Crystal  Symmetry  Case  experimental value  Functional  Remark  Result
tetragonal SrHfO3  I4/mcm  -  SrHfO3 (cubic perovskite, Pm-3m): band gap 6.1 eV  DFT (LDA)  -  calculated max. energy gap near E_F 4.115 eV; calculated HOMO-LUMO gap 4.115 eV
bismuth oxytelluride (Bi2O2Te)  I4/mmm  (101) surface plane, film thickness 3.8 Å  -  DFT (r2SCAN)  -  γ_surf 0.4 J/m²
ordered W0.75Mo0.25Se2  P-6m2  As_Se (site 1 of 4), 1 of 24 replaced  -  PBE+D3(BJ)  doubtful  net spin magnetic moment per cell 0.224 μ_B; largest on-site spin moment 0.033 μ_B
PbGe  F-43m  -  -  DFT-PBE  -  lattice parameter along the a axis 6.427 angstrom
lithium hexafluoroaurate (LiAuF6)  R-3  (10-10) surface plane, film thickness 5.8 Å  -  HSE06@PBE  -  conduction band minimum below the vacuum level 6.9 eV
ordered Al0.5In0.5N(11-20) surface  R3m  film thickness 8.2 Å  -  DFT-PBEsol  -  mean NN distance 1.915 angstrom; film thickness measured between the outermost atomic centers 7.030 angstrom; minimum nearest-neighbour distance 1.809 angstrom
alpha-GeSe  Pnma  sheet, 2 layers  GeSe (Pnma): band gap 1.26 eV (nanostructure, 4 layers, diffuse reflectance)  GLLB-SC  -  calculated band gap E_g 1.7 eV
ordered Si0.5Ge0.5O2  F-43m  -  -  r2SCAN+rVV10  doubtful: it includes the strain energy of another functional's geometry  SiO2–GeO2 mixing energy (Fd-3m endmembers as reference) 6.597 meV atom⁻¹
zinc-blende aluminium arsenide(110) surface  -  film thickness 8.1 Å  AlAs (F-43m): ionisation energy 6 eV  PW91  -  ionization energy 5.4 eV
Ga6NP2As3  Cm  P_As^0 (site 1 of 3), 36-atom cell, chemical potentials of the pure elements  -  r2SCAN+D3(BJ)  -  formation energy E_f -0.3 eV
Hf2CrCN2  P3m1  v_Hf^0 (next to 3 C and 3 N), 24 atoms per supercell  -  DFT-PBEsol  -  average DOS within approximately ±0.4 eV of the Fermi level 0.365 states/eV per atom; degree of spin polarisation around E_F 27.81 %; net spin magnetic moment per cell 3.559 μ_B; largest on-site spin moment 1.890 μ_B
NaCl-type lanthanum monoselenide(110) surface  -  film thickness 17.0 Å  -  r2SCAN+D3(BJ)  -  average DOS within approximately ±0.2 eV of the Fermi level 0.679 states/eV per atom
4H-carborundum(10-10) surface  -  8.0 Å film with H-terminated surfaces  -  DFT (LDA)  doubtful: it includes the strain energy of another functional's geometry  surface energy γ relative to the bulk crystal and gas-phase H2 -0.149 J/m²
RhNiAs2Se6  C2  -  -  rev-vdW-DF2  -  average DOS within approximately ±0.4 eV of the Fermi level 0.476 states/eV per atom
CdAg(110) surface  Pm-3m  film thickness 7.0 Å  -  DFT (r2SCAN)  -  mean NN distance 2.898 angstrom; film thickness measured between the outermost atomic centers 5.075 angstrom; minimum nearest-neighbour distance 2.892 angstrom
SnMgCaPBr3  Pmmm  -  -  MACE-MPA-0 (machine-learned potential)  -  cell volume per atom 28 A^3/atom
mercury(II) selenide (HgSe)  P3221  Cd_Hg, 1 of 12 replaced  -  r2SCAN+D3(BJ)  -  ΔE_sub -0.7 eV
GaAgCs2F6  Fm-3m  -  -  SevenNet-0 (machine-learned potential)  -  formation enthalpy -2.4 eV per atom
C40 niobium disilicide  -  -  -  r2SCAN+rVV10  -  average DOS within approximately ±0.4 eV of the Fermi level 0.311 states/eV per atom
ordered Ga0.25Al0.75P0.75As0.25  Pmm2  Sn_Ga, 1 of 4 replaced  -  DFT-PBEsol  -  calculated max. energy gap near E_F 1.289 eV; calculated HOMO-LUMO gap 0.000 eV
ordered SnS1.25Se0.75  Cm  Sn_i^0, 24-atom cell, chemical potentials of the pure elements  -  DFT-PBEsol  -  formation energy E_f -0.3 eV
CdCl2-type CoCl2  R-3m  sheet, 5 layers  -  DFT (LDA)  -  largest on-site spin moment 2.451 μ_B
gallium mononitride (GaN)  I-4m2  Ge_N, doped at 1 in 16, biaxially strained by -2.4% in the (001) plane  undoped GaN (phase not stated): band gap 3.5 eV (300 K, direct, approximate)  PBE+D3  doubtful: the moment doesn't fit the electron count, so bands are partly filled on this k-mesh  calculated max. energy gap near E_F 0.290 eV; calculated HOMO-LUMO gap 0.000 eV
C14 Laves phase Au2K(10-10) surface  -  film thickness 10.0 Å  -  DFT-PBE  -  γ_surf 0.3 J/m²
CrPCl  P3m1  2D sheet, 2L  -  rev-vdW-DF2  -  largest on-site spin moment 2.352 μ_B
TaTiC  P3m1  -  -  DFT (r2SCAN)  -  formation enthalpy -0.7 eV per atom
zinc-blende gallium monophosphide  F-43m  Sb_P, 1 of 16 replaced  -  DFT-PBEsol  -  ΔE_sub 1.0 eV
PtNiCo2B2  Fmm2  -  -  DFT-PBEsol  -  largest on-site spin moment 0.719 μ_B; CoNiB–CoPtB mixing energy (Fmmm endmembers as reference) -31.19 meV atom⁻¹
CrTiHfN3  Imm2  (010) surface, 8.6 Å film  -  optB88-vdW  doubtful: it includes the strain energy of another functional's geometry  γ_surf 1.5 J/m²
ordered In0.25Ga0.75Se0.75S0.25  P3m1  In_i^0, 32 atoms per supercell  -  vdW-DF2  -  calculated max. energy gap near E_F 0.854 eV; calculated HOMO-LUMO gap 0.000 eV
FeCo  -  thin (010)-oriented layer, thickness ≈ 8 Å, indexed as {110} in the underlying cubic cell, Mn substituted for the outermost Fe  -  DFT-PBEsol  -  net spin moment 2.3 μB/atom
In3AlGa2N6  P31m  -  -  DFT-PBE  -  cell volume per atom 14 A^3/atom